Simulation summary

Compound, Space group, Case, observed, Functional, Remark, Theoretical band gap [eV]
TiSi₂O₆, #5, on the lattice of Si2GeO6, -, HSE06, -, 6.27
WZrSTe₃, #156, -, -, PBE, -, 0.00
HfVN₂, #187, -, -, r²SCAN+SOC, -, 0.00
mercuric telluride (HgTe), #154, -, "HgTe (F-43m): band gap = 0 eV (a semimetal, at an unstated temperature)", GW (G0W0@PBE), doubtful: the result may have an error that comes from the set-up or the analysis, 1.05
MgCdTe₂, #115, -0.8% uniaxial strain along [001], -, PBEsol, -, 1.52
PdNiGeSi, #6, at 6 GPa, -, LDA, -, 0.00
PbAl₂ZrO₆, #123, -, -, HSE06@PBE, -, 3.28
Cs2AuCuO2, C2/m, -, -, HSE06, -, 2.19
InGaS2, P-6m2, -, -, PBE0@PBE, -, 2.47
NbRu₂Ag, #225, -, -, PBE, -, 0.00
SnGeO₄, #65, +2.25% shear strain between [010] and [001], -, PBEsol, -, 0.30
ScInN₂, #129, -, -, HSE03, -, 1.36
4H-silicon carbide, -, started as P63mc (form 1), "band gap = 3.26 eV (4H, below 5 K)", PBEsol, -, 2.12
germanium(IV) nitride (Ge₃N₄), #220, "-2.25% biaxial strain in the (110) plane, other dimensions held", -, HSE06@PBE, -, 3.45
Ag3Au3GaSb, R3m, -, -, LAK, -, 0.00
Zn6S5Se, P3m1, "+1.5% biaxial strain in the (0001) plane, other dimensions held", -, PBEsol, -, 1.48
titania (TiO₂), #154, +0.8% biaxial strain in the (0001) plane, "unstrained TiO2 (anatase, I41/amd): band gap = 3.2 eV (bulk)", PBE0, -, 5.79
Ru₅Si₃, #55, -1.2% uniaxial strain along [001], -, PBE, -, 0.00
ScCu₂InO₄, #12, -, -, LDA, -, 1.10
silver bismuth disulfide (AgBiS₂), #166, started as P-3m1, AgBiS2 (phase not stated): band gap = 0.9 eV (reflectivity), HSE06@PBE, -, 1.08
FeB-type thorium monosilicide, -, -, -, WC, -, 0.00
GeP, -, "sheet, -1% biaxial strain in its plane", -, GLLB-SC, -, 2.61
STO (SrTiO₃), #38, +3% uniaxial strain along [001], unstrained SrTiO3 (perovskite): band gap = 3.2 eV (approximate value), GW (G0W0@LDA), -, 4.01
PtIr₇Ge₇Si, #8, on the lattice of PtNi7Ge7Si, -, PBEsol, -, 0.00